DFT results

Crystal, Space group, measured, Theory, Result
InGa2BAs4, P3m1, -, PET-OMat-S (machine-learned potential), arithmetic mean of the Voigt and Reuss shear moduli 32.89 GPa; VRH-averaged elastic modulus E 84.17 GPa; C11 101.3 GPa; C12 42.50 GPa; C13 34.79 GPa; C33 151.2 GPa
antifluorite dicalcium silicide, -, -, BLYP+D3(BJ), arithmetic mean of the Voigt and Reuss shear moduli 25.98 GPa; VRH-averaged elastic modulus E 64.68 GPa; C11 88.38 GPa; C12 19.15 GPa; C44 21.41 GPa
AlMo6Pt, "Pm-3, cubic", -, PET-OMat-S (machine-learned potential), arithmetic mean of the Voigt and Reuss shear moduli 88.43 GPa; VRH-averaged elastic modulus E 233.6 GPa; C11 371.2 GPa; C12 140.4 GPa; C44 73.94 GPa
B2CV3, "Amm2, orthorhombic", -, PET-OMAD-S (machine-learned potential), arithmetic mean of the Voigt and Reuss shear moduli 134.6 GPa; VRH-averaged elastic modulus E 341.2 GPa; VRH Poisson's ratio 0.268; isotropic aggregate V_P 8.843 km s⁻¹; isotropic aggregate V_S 4.982 km s⁻¹; Debye temperature from elastic constants 778.7 K
BaCaZr2O6, P4/mmm, -, rigid-ion Morse (force field), arithmetic mean of the Voigt and Reuss shear moduli 97.54 GPa; VRH-averaged elastic modulus E 248.3 GPa; C11 398.0 GPa; C12 77.35 GPa; C13 72.55 GPa; C33 400.6 GPa
GeHf2O8Si, "Cmm2, orthorhombic", -, SevenNet-l3i5 (machine-learned potential), arithmetic mean of the Voigt and Reuss shear moduli 116.2 GPa; VRH-averaged elastic modulus E 295.0 GPa; VRH Poisson's ratio 0.270; isotropic aggregate V_P 6.982 km s⁻¹; isotropic aggregate V_S 3.921 km s⁻¹; Debye temperature from elastic constants 589.0 K
Ga3In5S3Se5, "Pm, monoclinic", -, SevenNet-0+D3(BJ) (machine-learned potential), arithmetic mean of the Voigt and Reuss shear moduli 13.92 GPa; VRH-averaged elastic modulus E 36.66 GPa; VRH Poisson's ratio 0.317
germanium-III, -, "Ge (Fd-3m): shear modulus 54.5 GPa (isotropic aggregate from single-crystal elastic data), Young's modulus 131.6 GPa (isotropic aggregate from single-crystal elastic data), Poisson's ratio 0.28, Knoop hardness 7.65 GPa, longitudinal speed of sound 5400 m/s", DFT (PBE), arithmetic mean of the Voigt and Reuss shear moduli 42.47 GPa; VRH-averaged elastic modulus E 100.2 GPa; VRH Poisson's ratio 0.179; estimated Vickers hardness (empirical correlation) 6.413 GPa; isotropic aggregate V_P 4.413 km s⁻¹
PbZnSe2, R-3m, -, PET-MAD-S 1.6 (machine-learned potential), arithmetic mean of the Voigt and Reuss shear moduli 20.98 GPa; VRH-averaged elastic modulus E 56.60 GPa; C11 86.33 GPa; C12 53.91 GPa; C13 43.50 GPa; C33 107.3 GPa
AlGa2N4Sc, "P-42m, tetragonal", -, MACE-MPA-0+D3(BJ) (machine-learned potential), arithmetic mean of the Voigt and Reuss shear moduli 77.82 GPa; VRH-averaged elastic modulus E 202.4 GPa; C11 248.4 GPa; C12 144.2 GPa; C13 140.6 GPa; C33 190.8 GPa
Br12CaCs4Pb3, "Im-3m, cubic", -, MACE-MPA-0 (machine-learned potential), arithmetic mean of the Voigt and Reuss shear moduli 8.43 GPa; VRH-averaged elastic modulus E 22.16 GPa; C11 42.98 GPa; C12 8.40 GPa; C44 4.97 GPa; VRH Poisson's ratio 0.315
AlGaLu2O6, "Cm, monoclinic", -, SevenNet-0 (machine-learned potential), arithmetic mean of the Voigt and Reuss shear moduli 56.07 GPa; VRH-averaged elastic modulus E 145.6 GPa; VRH Poisson's ratio 0.298; isotropic aggregate V_P 5.110 km s⁻¹; isotropic aggregate V_S 2.740 km s⁻¹; Debye temperature from elastic constants 397.2 K
NiSi8Ti7, "Pm, monoclinic", -, SevenNet-l3i5 (machine-learned potential), arithmetic mean of the Voigt and Reuss shear moduli 69.95 GPa; VRH-averaged elastic modulus E 182.2 GPa; VRH Poisson's ratio 0.302; isotropic aggregate V_P 7.494 km s⁻¹; isotropic aggregate V_S 3.988 km s⁻¹; Debye temperature from elastic constants 542.9 K
hexagonal GaO3Y, "P63cm, hexagonal", -, r2SCAN meta-GGA, arithmetic mean of the Voigt and Reuss shear moduli 80.15 GPa; VRH-averaged elastic modulus E 208.4 GPa; C11 239.2 GPa; C12 111.0 GPa; C13 144.4 GPa; C33 317.5 GPa
Au7Cr, "Fm-3m, cubic", -, PET-OMat-S (machine-learned potential), arithmetic mean of the Voigt and Reuss shear moduli 19.55 GPa; VRH-averaged elastic modulus E 54.48 GPa; C11 100.1 GPa; C12 77.52 GPa; C44 28.25 GPa; VRH Poisson's ratio 0.393
NbMo3N4, P-3m1, -, PET-OMAD-S (machine-learned potential), arithmetic mean of the Voigt and Reuss shear moduli 200.6 GPa; VRH-averaged elastic modulus E 502.4 GPa; C11 516.1 GPa; C12 223.9 GPa; C13 221.5 GPa; C33 703.3 GPa
CuNaSe, "P4/nmm, tetragonal", -, DFT (PBEsol), arithmetic mean of the Voigt and Reuss shear moduli 22.56 GPa; VRH-averaged elastic modulus E 58.13 GPa; C11 94.74 GPa; C12 16.72 GPa; C13 30.49 GPa; C33 68.07 GPa
Cd2SSe, "P-4m2, tetragonal", -, AM05, arithmetic mean of the Voigt and Reuss shear moduli 17.46 GPa; VRH-averaged elastic modulus E 47.28 GPa; C11 83.23 GPa; C12 31.87 GPa; C13 47.19 GPa
ScTaS2, P-3m1, -, SevenNet-l3i5 (machine-learned potential), arithmetic mean of the Voigt and Reuss shear moduli 70.19 GPa; VRH-averaged elastic modulus E 177.8 GPa; C11 187.1 GPa; C12 81.64 GPa; C13 86.90 GPa; C33 277.8 GPa
Cd2S3SeZn2, "P3m1, trigonal", -, Stillinger-Weber (force field), arithmetic mean of the Voigt and Reuss shear moduli 39.50 GPa; VRH-averaged elastic modulus E 99.92 GPa; C11 124.0 GPa; C12 45.24 GPa; C13 41.24 GPa; C33 133.8 GPa
Cl6Cs2GeSn, "P4/mmm, tetragonal", -, PET-MAD-S 1.6 (machine-learned potential), arithmetic mean of the Voigt and Reuss shear moduli 12.71 GPa; VRH-averaged elastic modulus E 32.84 GPa; C11 54.13 GPa; C12 12.16 GPa; C13 11.64 GPa; C33 57.73 GPa
CoFePd, "P3m1, trigonal", -, MACE-MPA-0 (machine-learned potential), arithmetic mean of the Voigt and Reuss shear moduli 62.85 GPa; VRH-averaged elastic modulus E 166.1 GPa; C11 251.7 GPa; C12 105.9 GPa; C13 94.41 GPa; C33 305.1 GPa
Pb3HfTi2O9, Pmm2, -, DFT (PBEsol), arithmetic mean of the Voigt and Reuss shear moduli 36.00 GPa; VRH-averaged elastic modulus E 97.30 GPa
Al2LaPrSi2, "Imm2, orthorhombic", -, PET-OMat-S (machine-learned potential), arithmetic mean of the Voigt and Reuss shear moduli 53.45 GPa; VRH-averaged elastic modulus E 131.2 GPa; VRH Poisson's ratio 0.227; isotropic aggregate V_P 5.621 km s⁻¹; isotropic aggregate V_S 3.341 km s⁻¹; Debye temperature from elastic constants 389.9 K